K2TlAsCl6 (R3) was studied in GGA-PBEsol, where its calculated smallest direct gap equals 2.045 eV.
trigonal Al₂GaBN₄ (P3m1) was studied in r²SCAN, where its energy of formation equals -1.04 eV/atom.
Cd3Zn3SeTe5 (P3m1) was studied in PET-MAD-S 1.6+D3(BJ) (machine-learned potential), where its volume equals 30.2 Å³/atom.
tetragonal AlNa₂F₅ (P4/mmm) was studied in WC, where its mean electron mass equals 0.60 m_e.
orthorhombic C₄N₆ (Cmce) (pressure: 6 GPa) was studied in LDA, where its calculated smallest direct gap equals 0.736 eV.
tetragonal YLiTe₂ (I4₁/amd) was studied in LDA, where its elastic constant C33 equals 71.64 GPa, its elastic constant C44 equals 19.45 GPa, its Poisson's ratio (Hill average) equals 0.251, its longitudinal speed of sound in a polycrystal equals 3.853 km/s, its transverse speed of sound in a polycrystal equals 2.221 km/s and its elastic Debye temperature equals 245.5 K.
hexagonal CuPtBa₂Sb₂ (P6̄m2) was studied in PET-OMAD-S (machine-learned potential), where its shear modulus (Hill average) equals 23.24 GPa, its Young's modulus (Hill average) equals 60.99 GPa, its elastic constant C11 equals 102.2 GPa, its elastic constant C12 equals 61.41 GPa, its elastic constant C13 equals 29.34 GPa and its elastic constant C33 equals 67.22 GPa.
Within GGA-PBEsol, Co2NiIn2 (R3m) is found to have a net moment of 0.55 μB/atom.
tetragonal Mo₅VGe₂ (P4̄m2) was studied in GGA-PBEsol, where its energy of formation equals -0.27 eV/atom.
tetragonal BeMgSe₂ (P4̄m2) was studied in r²SCAN, where its highest zone-centre vibration of the computed cell equals 507.5 cm⁻¹.
CsNa2H3 (Immm) was studied in GGA-PBEsol, where its energy of formation equals -0.21 eV/atom.
Within r²SCAN, monoclinic Nb₂CaO₆ (C2/m) is found to have a volume of 13.8 Å³/atom. Experiment gives Nb2CaO6 (Pbcn) a volume of 12.41 Å³/atom (diffraction).
orthorhombic Zn₃CaMgO₅ (Imm2) was studied in rVV10, where its volume equals 13.4 Å³/atom.
Within MS1, trigonal Zn₃MgS₄ (P3m1) is found to have a calculated smallest direct gap of 2.836 eV. Measurements on Zn0.75Mg0.25S (alloy, P63mc) find a band gap of 3.95 eV (film, 300 K, optical transmission).
Within r²SCAN, hexagonal PdAgH₃ (P6₃/mmc) is found to have a density of states within about 0.2 eV of the Fermi level of 0.128 states/eV per atom.
Within r2SCAN+SOC, cubic SnTi₃ (Pm3̄m) (-1.6% (001) biaxial strain) is found to have a volume of 17.8 Å³/atom.
Within r²SCAN, InTi₂C MAX phase (+1.2% (101̄0) biaxial strain) is found to have an electron-phonon coupling constant λ of 0.137 and an electrons' mean free path at 300 K of 17.36 nm.
Mg2PtCu (Fm-3m) was studied in rSCAN, where its density of states within about 0.2 eV of the Fermi level equals 0.296 states/eV per atom and its mean Fermi velocity equals 10.78 10⁵ m/s.
tetragonal GaInMgTe₄ (I4̄) was studied in LDA (remark: doubtful: it includes the strain energy of another functional's geometry), where its energy of formation equals -0.44 eV/atom.
Within GGA-PBEsol, orthorhombic Sn₃PbSe₄ (Cmmm) is found to have a bulk modulus of 55 GPa.
monoclinic ZnAg₃La₂ (Cm) was studied in HSE, where its density of states within about 0.2 eV of the Fermi level equals 0.670 states/eV per atom.
HfZrNb2Ge2 (I4mm) was studied in r²SCAN, where its lowest optical phonon at the zone centre (negative if imaginary) equals 102.9 cm⁻¹.
Within HSE, orthorhombic AuCuRb₂C₄ (Pmmm) (pressure: 1.5 GPa) is found to have a calculated band gap of 2.89 eV.
Within HSE, Cd4ZnS3Se2 (R3m) is found to have a calculated band gap of 1.76 eV.